DFT results

crystal & symmetry & case & lab value & functional & calculated electronic band gap [eV] \\
\hline
ScTaCl8 & P2 & -1% biaxial strain in the (001) plane & - & optB88-vdW & 1.99 \\
CdSn3Cu2O6 & P4mm, No. 99 & (001) in-plane biaxial strain of -2.25% & - & DFT (LDA) & 0.00 \\
WMoS2Se2 & Pm & -1.5% biaxial strain in the (001) plane & WMoS2Se2 (alloy, P63/mmc): optical gap = 1.74 eV (nanostructure, UV-Vis absorbance) & vdW-DF-cx & 0.81 \\
pyrite-type platinum diphosphide & - & (001) in-plane biaxial strain of -1.5% & - & DFT-PBE & 1.23 \\
Ga2PAs & P3m1, No. 156 & - & GaP0.5As0.5 (alloy, F-43m): band gap = 2.05 eV & DFT-HSE06 & 1.50 \\
In2Al2As2SbP & Pm, No. 6 & (100) in-plane biaxial strain of +1% & - & DFT-HSE06 & 1.02 \\
ScTaNb2Mn2 & Imm2, No. 44 & P = 5 GPa & - & DFT-PBE & 0.00 \\
beta-magnesium arsenide & P-3m1, No. 164 & - & Mg3As2 (cubic, Ia-3): band gap = 2.6 eV & DFT-HSE06 & 1.45 \\